Simulation summary

According to an optimally tuned hybrid with spin-orbit coupling, Ba2CaPoO6 [C2/m, monoclinic] has a calculated energy gap of 4.16 eV.

According to HSEsol, LaAcCu2Te4 [C2/m, monoclinic] has a calculated energy gap of 0.52 eV.

According to r²SCAN, K2Li3In3O7 [P31m, trigonal] has a calculated energy gap of 2.55 eV.

According to HSE, LaAuSn [F-43m, cubic] has a calculated energy gap of 0.33 eV.

In the lab, MgSc2Se4 (Fd-3m) shows an optical gap of 2.3 eV (a weak edge, below a stronger one near 2.8 eV, at 295 K, from a Tauc plot of absorption, on a powder). At the an optimally tuned hybrid with spin-orbit coupling level, spinel magnesium scandium selenide shows a calculated energy gap of 2.47 eV.

At the r²SCAN level, Na2YTe2Cl [P-3m1, trigonal] shows a calculated energy gap of 1.61 eV.

According to HSE, NaAgO [I4/mmm, tetragonal] has a calculated energy gap of 2.42 eV.

According to r²SCAN, NaMnTe2 [P3_121, trigonal] has a calculated energy gap of 0.00 eV.

At the HSE level, ThBe2C2 [P-3m1, trigonal] shows a calculated energy gap of 0.83 eV.

At the GW (G₀W₀@r²SCAN) level, RuPS [P2_1/c, monoclinic] (start: r²SCAN) shows a calculated energy gap of 1.76 eV.

At the r²SCAN level, Sr2RhH5 [I4mm, tetragonal] shows a calculated energy gap of 0.76 eV.

In experiments on CuHgSCl (orthorhombic), the band gap is 1.52 eV (298 K). At the HSE level, CuHgSCl [Pbam] shows a calculated energy gap of 1.89 eV.

According to HSEsol, NaNbSe2 [P6_3/mmc, hexagonal] has a calculated energy gap of 0.95 eV.

According to HSE, Ca3BN3 [Cmcm] has a calculated energy gap of 1.92 eV.

At the r²SCAN level, YFe2H5 [P4/nmm] shows a calculated energy gap of 0.00 eV.

At the r²SCAN level, Sr2Rh3CuP4 [P-4m2, tetragonal] shows a calculated energy gap of 0.00 eV.

At the HSE level, NbI3Br [Cmc2_1, orthorhombic] shows a calculated energy gap of 1.33 eV.

At the PBE0 level, BaZr2F10 [P2_1/c, monoclinic] shows a calculated energy gap of 9.82 eV.

According to r²SCAN+rVV10, Sc2InCl2F5 [Amm2, orthorhombic] has a calculated energy gap of 2.76 eV.

At the r²SCAN level, CsCoO2 [I-42d, tetragonal] shows a calculated energy gap of 0.57 eV.

According to r²SCAN, La5Ni2Al3 [Cmcm, orthorhombic] has a calculated energy gap of 0.00 eV.

In the lab, NaNO2 (Imm2) shows an optical gap of 3.14 eV (293.15 K, optical absorption edge). According to DD-r²SCANH, sodium nitrite [Imm2, orthorhombic] has a calculated energy gap of 7.90 eV.

According to HSE, LuAgTe2 [P3m1, trigonal] has a calculated energy gap of 1.75 eV.

According to r²SCAN, SrMgSn [Pnma, orthorhombic] has a calculated energy gap of 0.00 eV.